InSb3Te6 (R3m) was studied in DFT-r2SCAN (remark: doubtful: it includes the strain energy of another functional's geometry), where its formation energy equals -0.18 eV per atom. In4PSb3 (P3m1) ((0001) biaxial strain, ε = +0.8%) was studied in vdW-DF2, where its density of electronic states g(E) within roughly 0.2 eV on either side of the Fermi level equals 0.095 states/eV per atom, its strain energy per atom equals 0.971 meV per atom and its mean in-plane stress (negative in compression) equals 0.501 GPa. Within WC, PbSc3C (Pm-3m) ((001) biaxial strain, ε = +1.5%) is found to have a computed bandgap of 0.00 eV. Within HSEsol, ZrPbO3 (Amm2) ((001) biaxial strain, ε = +2.4%) is found to have a computed direct band gap of 3.824 eV. Within DFT-PBEsol, a nanosheet of GaSe (biaxial strain ε_∥ = +1.6%) is found to have a computed direct band gap of 1.844 eV. Ga2Se3 (P6122) (at 6 GPa) was studied in PBE+D3, where its computed direct band gap equals 1.194 eV. Experimentally, Ga2Se3 (α, sphalerite, F-43m) at ambient pressure has a smallest direct gap of 2.1 eV. Within PBE+U, ZnNiSiO4 (Pnma) is found to have a mean atomic volume of 10.7 Å^3/atom. Within HSEsol, a sheet of TiF3 (+1% biaxial strain in its plane) is found to have a net magnetization of 0.25 μB per atom. stannite-type SnZnAg2S4 ([110]–[001] shear strain: +3.6%) was studied in SevenNet-l3i5+D3(BJ) (machine-learned potential), where its lowest optical phonon frequency at Γ (imaginary shown as negative) equals 44.39 cm-1. NbWO4 (Cmmm) (-2.4% uniaxial strain along [100]) was studied in DFT-r2SCAN, where its mean atomic volume equals 11.3 Å^3/atom. fluorite-type PtAl2 (Fm-3m) (+2% biaxial strain in the (001) plane, other dimensions held) was studied in MACE-MPA-0 (machine-learned potential) (remark: without LO-TO splitting), where its highest-frequency Γ mode without LO–TO splitting equals 269 cm-1. CoFe3Sb8O16 (C222) was studied in PBE+U, where its mean atomic volume equals 16.5 Å^3/atom. Within vdW-DF-cx, IrCoMo (Imma) is found to have a density of electronic states g(E) within roughly 0.2 eV on either side of the Fermi level of 1.410 states/eV per atom. Within Tersoff (force field), Ge3Si7 (R3m) ((0001) biaxial strain, ε = +2%) is found to have a mean atomic volume of 21.4 Å^3/atom. Hf2ZrTiO8 (I-42m) (+3% biaxial strain in the (001) plane) was studied in PW91, where its computed bandgap equals 3.15 eV. A nanosheet of LuCl3 was studied in revPBE, where its E_vac − E_CBM equals 2.67 eV. Within DFT-PBEsol, zinc-blende ZnS (F-43m) (at 6 GPa) (remark: without LO-TO splitting) is found to have a highest-frequency Γ mode without LO–TO splitting of 311 cm-1. In experiments on ZnS (F-43m) at ambient pressure, the highest zone-centre phonon is 277.5 cm⁻¹ (16 K, Raman scattering). cubic perovskite PbRbI3 was studied in RPBE (remark: without LO-TO splitting), where its highest-frequency Γ mode without LO–TO splitting equals 48 cm-1. Within DFT-PBE, NiAs-type SnPt (P63/mmc) (+2% strain along the [11-20] axis, no transverse cell relaxation) is found to have a nearest-neighbor distance averaged over all atoms of 2.778 Å, a smallest first-neighbour distance of tin of 2.800 Å and a maximum first-shell Sn–neighbour separation r_max of 2.803 Å. Within CHGNet 0.3.0 (machine-learned potential), Fe2CoPt2Ir3 (Pmm2) (-2% biaxial strain in the (010) plane) is found to have a mean atomic volume of 13.4 Å^3/atom. Zr2MoN3 (P-3m1) was studied in PET-MAD-S 1.6 (machine-learned potential), where its bulk modulus equals 237 GPa. Within PBE+D3(BJ), Mo3WS3Se5 (P3m1) ([0001]–[1-100] shear strain: +1.5%) is found to have a nearest-neighbor distance averaged over all atoms of 2.476 Å, a smallest first-neighbour distance of molybdenum of 2.408 Å and a maximum first-shell Mo–neighbour separation r_max of 2.525 Å. A nanosheet of ScGe2SbSe5 (biaxial strain ε_∥ = +1.5%) was studied in DFT-PBEsol, where its strain energy per atom equals 3.324 meV per atom and its average in-plane stress σ_2D (+ tensile, − compressive) equals 2.446 N/m. Within DFT-PBE, Ga3AlP4 (R3m) (+1.2% biaxial strain in the (0001) plane) is found to have a directionally averaged hole effective mass (harmonic mean) of 0.254 m_0, a strain energy per atom of 3.177 meV per atom and a mean in-plane stress (negative in compression) of 2.114 GPa. Within DFT-r2SCAN, Ge3Si3N8 (P-6) is found to have a mean high-frequency relative permittivity of 4.394, a mean long-wavelength refractive index of 2.096 and a birefringence (n_e − n_o) of 0.021. Ge3Sn (P-4m2) (-1% biaxial strain in the (100) plane) was studied in rSCAN, where its mean atomic volume equals 25.5 Å^3/atom. Within EAM (force field), FeCu (P-6m2) is found to have an elastic modulus C44 of 25.94 GPa, a Voigt-Reuss-Hill Poisson ratio ν_VRH of 0.385, a longitudinal sound speed in the polycrystalline material of 4.634 km/s, a transverse sound velocity v_t of the polycrystalline aggregate of 2.005 km/s and a Debye temperature Θ_D from the average sound velocity of 295.0 K. Within PET-MAD-S 1.6 (machine-learned potential), ZrN (P63/mmc) (using the NbN cell parameters) is found to have a lowest optical phonon frequency at Γ (imaginary shown as negative) of 212.2 cm-1. Pb2ZrTiO6 (Pmm2) was studied in DFT-r2SCAN (remark: doubtful), where its electron effective mass m* equals 1.16 m_0. Within HSE06@PBE, Al4Se3S (Cm) is found to have a computed bandgap of 1.95 eV. A sheet of WSSe was studied in rSCAN (remark: doubtful), where its ionisation energy equals 6.07 eV. Hg2ZnCdTe4 (P-42m) was studied in DFT (LDA) (remark: without LO-TO splitting), where its highest-frequency Γ mode without LO–TO splitting equals 173 cm-1.